Benchmark for triclinic FeVO4 (P-1)

Band gap
- expt.: 2.1 eV (optical gap)
- calculated, DFT-HSE06: 3.58 eV
- calculated, r2SCAN+U: 2.59 eV
- calculated, r2SCAN+U+rVV10: 2.59 eV

Bulk modulus
- expt.: 80 GPa (give or take 4, by x-ray diffraction under pressure, on a single crystal)
- calculated, r2SCAN+U: 97 GPa
- calculated, r2SCAN+U+rVV10: 92 GPa

Density
- expt.: 3.6 g/cm³
- expt.: 3650 kg/m³, or 3.65 g/cm³
- expt.: 3.68 g/cm³
- calculated, DFT-HSE06: 3.65 g/cm³
- calculated, r2SCAN+U+rVV10: 3.68 g/cm³
- calculated, r2SCAN+U: 3.64 g/cm³

Volume
- expt.: 12.85 Å³/atom (diffraction)
- calculated, DFT-HSE06: 12.96 Å³/atom
- calculated, r2SCAN+U: 13 Å³/atom
- calculated, r2SCAN+U+rVV10: 12.84 Å³/atom

Formation energy
- expt.: -277.72 kcal/mol, or -2.0072 eV/atom (formation enthalpy, 298 K)
- calculated, r2SCAN+U+rVV10: -2.046 eV/atom
- calculated, DFT-HSE06: -2.142 eV/atom
- calculated, r2SCAN+U: -2.071 eV/atom